Calculated properties

Calculations on CuFeSeTe (Pmm2) (on the lattice of MnFeSeTe) with rev-vdW-DF2 yield a mean NN distance of 2.447 angstrom and an average of the 8 shortest interatomic distances from the Cu site of 2.518 angstrom. With DFT (r2SCAN), we obtain for DyTaO4 (P2/c) a mean atomic volume of 12.3 Å^3/atom. In experiments on it, the volume is 12.36 Å³/atom (diffraction). With rev-vdW-DF2, we obtain for PtSe6TiZr (R3) (remark: doubtful: the gap is so narrow that the bands may be inverted) an effective mass of electrons of 1.02 m_e. Calculations on Ba2CaHf3O9 (Amm2) (-2.4% uniaxial strain along [100]) with DFT (PBE) (remark: doubtful) yield a ΔE vs. the undeformed cell of 7.989 meV/atom. With revPBE, we obtain for B2 HfRu (Pm-3m) (-3% biaxial strain in the (110) plane, other dimensions held) a mean density of states in a window of roughly ±0.2 eV centred on E_F of 0.219 states/eV per atom. Calculations on Nd2NiO4 (I4/mmm) with DFT (PBE) yield a ρ of 7.483 g cm⁻³, a mean NN distance of 2.153 angstrom, a lattice constant a of 3.885 angstrom, a c lattice constant of 12.09 angstrom and an average of the 4 shortest interatomic distances from the Ni site of 1.943 angstrom. Experimentally, it has a = 3.81, c = 12.31 Å (K2MgF4 type). Calculations on Ba2O6PbTi (Pmm2) (-2.4% uniaxial strain along [100]) with revTPSS yield an effective mass of electrons of 0.27 m_e. With MS2, we obtain for Al8Co4Ti (I4/mmm) (remark: doubtful: it includes the strain energy of another functional's geometry) an E_form of -0.44 eV per atom. With DFT (PBE), we obtain for ReO3-type O3W (-1% biaxial strain in the (001) plane) a lowest zone-center optical phonon frequency (negative if imaginary) of -301.3 cm⁻¹. With DFT (PBE), we obtain for CrMoCN (R3m) a mean density of states in a window of roughly ±0.2 eV centred on E_F of 0.392 states/eV per atom, an average Fermi velocity of 3.457 10⁵ m/s and a spin polarization around the Fermi energy of -13.19 %. With DFT (PBEsol), we obtain for InSe (I4/mcm) (-1% uniaxial strain along [001]) a ΔE vs. the undeformed cell of 0.560 meV/atom and a σ (uniaxial, tension positive) of -0.671 GPa. With MACE-MPA-0 (machine-learned potential), we obtain for Sb2InP3 (P-6m2) a mean atomic volume of 27.6 Å^3/atom. With DFT (PBEsol), we obtain for ordered Ga0.125Al0.875As (C2/m) a lattice constant a of 11.90 angstrom, a unit-cell parameter b of 7.508 angstrom, a c lattice constant of 6.513 angstrom, a ρ of 4.896 g cm⁻³, a mean NN distance of 2.620 angstrom and a lattice angle β of the conventional cell of 90.09 degrees. With DFT (r2SCAN), we obtain for MoReS4 (P-6m2) (on the lattice of MoReSe4) a mean density of states in a window of roughly ±0.2 eV centred on E_F of 0.419 states/eV per atom. Calculations on NbW5 (Cmmm) with PET-OMAD-S (machine-learned potential) yield a bulk modulus K of 269 GPa. With r²SCAN+D3(BJ), we obtain for alpha-AuF6O2 (+1.5% biaxial strain in the (001) plane) (remark: doubtful: the average over energy may be far from the value at the Fermi level itself, and can even change the other way) a mean density of states in a window of roughly ±0.2 eV centred on E_F of 0.725 states/eV per atom.